zirconium titanate (P2_1, #4), under +2.25% shear between [010] and [001] by rigid-ion Morse (force field) (remark: doubtful) => E_strained − E_unstrained 2.107 meV atom⁻¹, tangential stress 2.799 GPa
GaCaAsO (P6_3mc, #186), under +1.5% shear between [0001] and [1-100] by r²SCAN+D4 => directionally averaged hole effective mass (harmonic mean) 0.237 m_e, E_strained − E_unstrained 0.468 meV atom⁻¹, tangential stress 0.522 GPa
rutile plumbic oxide, ε_biax = +3% in the (001) plane, all other strains zero by WC => E_strained − E_unstrained 18.04 meV atom⁻¹, half-trace of the in-plane stress tensor (compression negative) 6.306 GPa
ZrPt5Co2 (I4/mmm), spins alternating (110) planes by HSE06 hybrid DFT => average volume per atom 15.2 Å³ per atom
cobalt zirconium nitride (CoZr4N5) (I4/m, #87), ↑↓↑↓ spin stacking of (101) planes by HSE06 hybrid DFT => average volume per atom 11.6 Å³ per atom
magnesium mercury zinc telluride (MgHgZn2Te4) (Ama2, #40) by PET-OMAD-S+D3(BJ) (machine-learned potential) => average volume per atom 29.7 Å³ per atom
carbon diselenide (P-3m1, #164) by HSE06 hybrid DFT (remark: doubtful: it includes the strain energy of another functional's geometry) => energy difference ΔE with respect to the Pbcn phase 881.9 meV atom⁻¹
YSc2Sn4 (Immm) by GGA-PBEsol => formation enthalpy -0.55 eV/atom
Co-Au compound Co4Au5 (I4/mmm, #139) by SevenNet-0 (machine-learned potential) => formation enthalpy 0.26 eV/atom
C20H12F2N4O4 (C2/c, #15) by HSE06+D3(BJ) (remark: doubtful) => conduction-band effective mass 7.93 m_e
strontium gold copper germanide (SrAuCuGe2) (I-4m2, #119) by r2SCAN meta-GGA => formation enthalpy -0.46 eV/atom
indium gallium sulfide (InGaS3) (P6_1, #169), -2% (0001) biaxial strain by HSE06 hybrid DFT => a-axis length 6.655 Å, cell parameter along the c axis 18.36 Å, mass per unit volume 3.971 g/cm^3, mean nearest-neighbor separation 2.302 Å, shortest In nearest-neighbour distance 2.473 Å, d_max from In to its first coordination shell 2.711 Å [measured: unstrained InGaS3 (hexagonal, P65): a = 6.6, c = 17.9 Å (single crystal, 100 K, single-crystal X-ray diffraction)]
InCoGaF6 (C2) by r2SCAN meta-GGA (remark: doubtful: two programs disagree under PBEsol) => largest local magnetic moment (spin contribution) 2.694 Bohr magnetons
Ta-Rh-Co-Cd compound TaRhCoCd (I-4m2, #119) by r2SCAN meta-GGA => average volume per atom 14.9 Å³ per atom
TaW7 (P4/mmm) by LAK => computed band-gap energy 0.00 eV
Ag-In compound Ag3In2 (P-3m1, #164) by GGA-PBEsol (remark: without LO-TO splitting) => highest phonon wavenumber at q = 0 (without LO–TO splitting) 170 1/cm
SnZnCs2TeSe3 (Cm, #8) by HSE06 hybrid DFT => conduction-band effective mass 0.56 m_e
zirconium vanadium antimonide (Zr2VSb) (P4/mmm, #123) by r2SCAN meta-GGA => average volume per atom 20.1 Å³ per atom
nickel platinum telluride (NiPtTe10) (C2/m, #12), -2% (001) biaxial strain by r2SCAN meta-GGA => d_max from Ni to its first coordination shell 2.618 Å, out-of-plane strain ε_⊥ for the (001) orientation 1.281 %
chromium molybdenum nitride (Cr4MoN3) (P6_3/mmc, #194) by r2SCAN meta-GGA => magnetic moment per atom 0.00 μB per atom
ZrTi2Se5Te (P3m1, #156), +1.5% (0001) biaxial strain by rev-vdW-DF2 => average volume per atom 24.0 Å³ per atom
C6H6INO (P21) by rVV10 => average volume per atom 11.3 Å³ per atom
hafnium titanium carbide (Hf4TiC5) (R-3m, #166), constrained to the Ta4TiC5 lattice by r2SCAN meta-GGA => mean nearest-neighbor separation 2.212 Å, mean distance d_avg of the 6 nearest atoms from the Hf site 2.235 Å
copper antimony disulphide (R3m, #160) by GGA-PBEsol => directionally averaged hole effective mass (harmonic mean) 0.282 m_e
strontium tin zirconium oxide (SrSnZr2O6) (R3, #146) by GGA-PBEsol (remark: doubtful) => conduction-band effective mass 1.87 m_e
indium molybdenum oxide (In6MoO12) (R-3, #148) by DD-r²SCANH => computed band-gap energy 4.02 eV
NiAs-type baria (P6_3/mmc, #194), ε_biax = -2.4% in the (11-20) plane, all other strains zero by TASK => median energy of optical transitions 9.932 eV
NiRu2GeSi2 (P4/mmm, #123) by rMS-RPBEl => average volume per atom 12.4 Å³ per atom
Hf2VS4Se2 (P3m1) by HSE06+D3(BJ) (remark: doubtful: it includes the strain energy of another functional's geometry) => formation enthalpy -1.33 eV/atom
calcium tantalum oxide (CaTa7O9) (P4/mmm, #123) by HSE06 hybrid DFT => computed band-gap energy 0.00 eV
Y-Sc-Pt-Ag compound Y3ScPt4Ag4 (Cm, #8), uniaxial strain ε = +3.6% along [100] by r2SCAN meta-GGA => d_max from Y to its first coordination shell 3.280 Å, strain averaged over the two transverse directions -1.446 %
ScLaSe3 (P21/m) by GGA-PBEsol (remark: without LO-TO splitting) => highest phonon wavenumber at q = 0 (without LO–TO splitting) 300 1/cm